AlGaSc2N4 [Pmm2, no. 25]; DFT (PBEsol); directionally averaged hole effective mass (harmonic mean) 0.466 m_e
B2NP [R3m, no. 160]; B3LYP; calculated lowest direct bandgap 2.975 eV
PtCo [Pm-3m, no. 221]; DFT (PBE) (remark: without LO-TO splitting); highest Γ-point phonon frequency 197 1/cm
InPdAu [P6_3/mmc, no. 194], on the lattice of AuCuIn; DFT (PBEsol); calculated band gap 0.00 eV
Al5Nb3 [Pmmm, no. 47]; PET-OMAD-S (machine-learned potential); bulk elastic modulus 129 GPa
SrBaSb4O12 [P2/m, no. 10]; HSE06@PBE; calculated lowest direct bandgap 4.701 eV
SnSiO4 [Pc], +2% biaxial strain in the (001) plane, other dimensions held; DFT (PBEsol); strain-induced change in total energy 3.127 meV per atom; avg. in-plane stress (+ = tension) 1.589 GPa
AlN [P6_3/mmc, no. 194], -0.75% uniaxial strain along [11-20]; PET-MAD-S 1.6 (machine-learned potential); minimum optical phonon frequency ω_min at the Γ point (imaginary modes negative) 199.1 1/cm
TaSiCSn [Pmm2, no. 25], -1.5% uniaxial strain along [001], other dimensions held; r2SCAN meta-GGA (remark: doubtful); avg. Fermi velocity vF 3.174 10⁵ m/s
LuNi2 Laves phase [Fd-3m], -1.6% uniaxial strain along [001]; PW91; density of electronic states g(E) within roughly 0.2 eV on either side of the Fermi level 0.667 states/eV per atom
IrS2 [Pa-3]; DFT (PBEsol); density of electronic states g(E) within roughly 0.4 eV on either side of the Fermi level 0.662 states/eV per atom
MoSnSe3Te [P3m1, no. 156]; optB88-vdW; density of electronic states g(E) within roughly 0.2 eV on either side of the Fermi level 0.325 states/eV per atom
ScYSi2O7 [C2/m, no. 12], C2 order with 67% unlike pairs; AM05 (remark: doubtful: it includes the strain energy of another functional's geometry); ΔEf -3.19 eV atom⁻¹
Pb6S5Se [C2/m, no. 12], at 8 GPa; DFT (PBEsol); atomic volume 23.4 Å3/atom
VGaCGe [P3m1, no. 156]; DFT (PBE); density of electronic states g(E) within roughly 0.2 eV on either side of the Fermi level 0.621 states/eV per atom; avg. Fermi velocity vF 2.874 10⁵ m/s; electron spin polarization in an energy window around EF 37.36 %; max. atomic spin moment ms 0.481 μ_B
orthorhombic SiS2 [Ibam, no. 72]; PBE+D3 (remark: doubtful: it includes the strain energy of another functional's geometry); ΔEf -0.74 eV atom⁻¹; vs experimental value: formation enthalpy = -250.6 kJ/mol (298 K)
NaKF2 [R-3m, no. 166], +6.75% shear strain between [11-20] and [0001]; r2SCAN meta-GGA; strain-induced change in total energy 7.130 meV per atom; τ 2.219 GPa
Ni2Cs2Si2O7 [P-31m, no. 162]; r2SCAN meta-GGA; max. atomic spin moment ms 1.720 μ_B
Ta2NbMoP4 [Pmm2]; PET-OMAD-S (machine-learned potential); isotropic shear modulus μ (Hill approximation) 111.2 GPa; Young's modulus E in the Hill approximation 280.9 GPa; isotropic Poisson ratio (VRH) 0.262; polycrystalline longitudinal sound velocity 6.102 km/s; S-wave velocity of the polycrystalline material 3.464 km/s; elastic-constant Debye temperature TD 463.9 K
Sn2ZrBa3O9 [P4/mmm, no. 123], at 4 GPa; HSE06@PBE; calculated band gap 3.44 eV
GeSiO4 [P6_3mc, no. 186], at 5 GPa; HSE06@PBE; calculated band gap 6.33 eV
Ca2SrP2O8 [R-3m], +2.4% uniaxial strain along [0001]; r2SCAN+rVV10; atomic volume 11.8 Å3/atom
Sn3GeTe4 [R3m, no. 160], -3.6% uniaxial strain along [11-20]; DFT (PBEsol); lattice constant a 8.764 angstrom; cell length c 11.07 angstrom; density ρ 6.506 g/cm^3; mean nearest-neighbour distance 2.934 angstrom; minimum first-shell coordination distance d_min of Ge 2.838 angstrom; longest Ge–X distance (X = first-shell neighbor) 2.876 angstrom
Ni; r2SCAN meta-GGA; atomic volume 10.5 Å3/atom; vs experimental value: volume = 10.94 Å³/atom (diffraction)